Computed values

Al1 As4 B2 Ga1 in Amm2
functional: PET-OMAD-S (machine-learned potential)
bulk modulus K: 92 GPa

Al1 Li1 Te2 in P-3m1
functional: B1WC
theoretical smallest direct gap: 2.068 eV

Bi1 In2 Sb1 Te6 in Pm, +1.5% equibiaxial strain in (001)
functional: HSE06+D3(BJ)
theoretical smallest direct gap: 0.681 eV

MgTe in Fm-3m
functional: QSGW
theoretical smallest direct gap: 3.686 eV
measured: MgTe (F-43m): band gap 3.5 eV (quoted in the Experimental column of Table 1)